compound & space group & system & functional & remark & result & experiment \\
\hline
AlCuTi4 & P4/mmm & neutral titanium vacancy (next to 4 Al and 8 Ti), calculated in a cell of 24 atoms & DFT-r2SCAN & - & density of states within about 0.4 eV of the Fermi level 0.843 states/eV per atom & - \\
beta-AlCo & - & - & TM & - & density of states within about 0.4 eV of the Fermi level 0.458 states/eV per atom & - \\
Fe5Al2Si & Fmmm & neutral Si-on-Fe antisite (14-fold site), 32-atom cell, from the pure elements & DFT (LDA) & doubtful: it includes the strain energy of another functional's geometry & formation energy 1.42 eV & - \\
Pb5CdS6 & C2/m & - & MACE-MPA-0 (machine-learned potential) & - & volume 26.2 Å³ per atom & - \\
Zn2CaSr3 & P4/mmm & (110) surface, 8.2 Å thick layer & HSE12s & - & work function 2.74 eV & - \\
SrGeF6 & Immm & - & DFT-HSE06 & - & calculated band gap 8.66 eV & - \\
Hf2Sb & I4/mmm & - & DFT-PBEsol & - & density of states within about 0.2 eV of the Fermi level 0.820 states/eV per atom; mean Fermi velocity 3.365 10⁵ m/s & - \\
SnCu4Au4 & I4/m & (001) surface, 4.3 Å thick layer & DFT-PBEsol & doubtful & density of states within about 0.2 eV of the Fermi level 0.359 states/eV per atom & - \\
B2 AlFe & - & - & DFT (LDA) & - & density of states within about 0.4 eV of the Fermi level 1.200 states/eV per atom; spin polarisation near the Fermi level -51.33 %; largest spin moment on one atom 0.667 μB & ordered moment 0 μB (for Fe) \\
WSTe & P63mc & nanosheet, 1 monolayer & optB88-vdW & doubtful & ionization energy 4.33 eV & - \\
Zn2NI & Pnma & - & r²SCAN+D3(BJ)-ATM & - & calculated smallest direct gap 2.402 eV & - \\
RuYSi & Pnma & (010) surface, 8.6 Å thick layer & DFT-PBEsol & - & surface energy 1.83 J/m² & - \\